Calculated properties

crystal, symmetry, system, theory, remark, ionisation energy [eV], observed
MgCu2SiS2Se2, #42, "(110) facet, 5.5-Å-thick slab", r²SCAN, -, 5.97, -
LiFeCl4, I-4, "(100) surface, 5.6 Å film", HSE, -, 8.93, -
Cs2PbF2Cl2, #139, "(100) facet, 9.7-Å-thick slab", N12-SX, -, 5.96, -
In2TiO3, Pnma, "(100) surface, 17.9 Å film", r²SCAN, -, 4.61, -
Mg2Cd3S4Se, #160, "(11-20) facet, 6.2-Å-thick slab", HSE, -, 6.50, -
AgCd2GaS4, #121, "(100) facet, 8.6-Å-thick slab", GGA-PBEsol, -, 6.20, -
orthorhombic GeS, #62, "isolated sheet, 4 layers thick", DFT-LDA, -, 4.99, "GeS (orthorhombic (GeS-type, Pnma)): ionisation energy 5.7 eV (photoemission)"
K2MgH4, #139, "(001) facet, 13.4-Å-thick slab", HSE, -, 4.21, -
YTaO4, #31, "(100) facet, 10.6-Å-thick slab", GGA-PBEsol, "doubtful: the cells may differ in a second way, such as a distortion that only some of them made, so their differences needn't come from the stated change", 5.79, -
Na2SrO2, P-3m1, "(11-20) surface, 5.6 Å film", TM, -, 3.52, -
K2PbSnAs2, P3m1, "(11-20) surface, 10.5 Å film", TM, -, 3.44, -
scheelite-type ZrGeO4, -, "(101) facet, 8.8-Å-thick slab", r²SCAN, -, 6.36, -
CaYIr, #216, "(110) facet, 7.1-Å-thick slab", GGA-PBEsol, -, 3.21, -
Mg2CdZn2Se5, #160, "(11-20) facet, 4.1-Å-thick slab", HSE, -, 6.37, -
LaPbSbO6, P312, "(11-20) surface, 5.5 Å film", r²SCAN, -, 7.06, -
Pb3SSe2, C2/c, "(010) surface, 19.2 Å film", HSE, -, 4.64, -
ilmenite-type CaSnO3, -, "(10-11) facet, 13.6-Å-thick slab", r²SCAN, -, 5.25, "CaSnO3 (Pnma): ionisation energy 8.305 eV (film, 12 nm, in situ UPS)"
BiAlO3, #54, "(001) facet, 4.9-Å-thick slab", DFT-LDA, -, 5.14, -
Hf2SnSe6, #162, "isolated sheet, 3 layers thick", HSE06+D3, -, 6.36, -
WMoSTe3, P21/m, "sheet, 1 layer", HSE, doubtful, 5.49, -
RbCaBrI2, #11, "(010) facet, 4.6-Å-thick slab", PBEsol+D3(BJ), -, 6.38, -
CaMgP, #139, "(100) facet, 8.2-Å-thick slab", TASK, -, 2.83, -
Ag2BrI, #186, "isolated sheet, 3 layers thick", rev-vdW-DF2, doubtful, 6.24, -
AcCN2F, #11, "(010) facet, 6.2-Å-thick slab", HSE, -, 5.58, -
Hf3N4, #166, "(11-20) facet, 6.8-Å-thick slab", r2SCAN+D3(BJ), -, 3.93, -
In2SnSe, I-42d, "(110) surface, 9.0 Å film", TASK, -, 4.64, -
Cs2Pb2STe2, C2/m, "(010) surface, 5.2 Å film", GGA-PBEsol, -, 3.51, -
diamond cubic Si, Fd-3m, "(311) surface, 6.6 Å film, hydrogen-capped", HSE, -, 5.68, -
Bi2Sb2S3Te3, -, sheet, LAK, -, 5.37, -
SrSnF6, #225, "(001) facet, 13.1-Å-thick slab", GGA-PBEsol, -, 8.97, -
MgSnGe2O6, #146, "isolated sheet, 1-layer slab", r2SCAN+SOC, doubtful, 6.20, -
SrCuBiS3, #11, "(010) facet, 7.9-Å-thick slab", HSE, -, 5.02, -